Benchmark for TbGa3 (Pm-3m)

Volume: calculated: r2SCAN 19.13 Å³/atom | expt.: 19.67 Å³/atom (diffraction)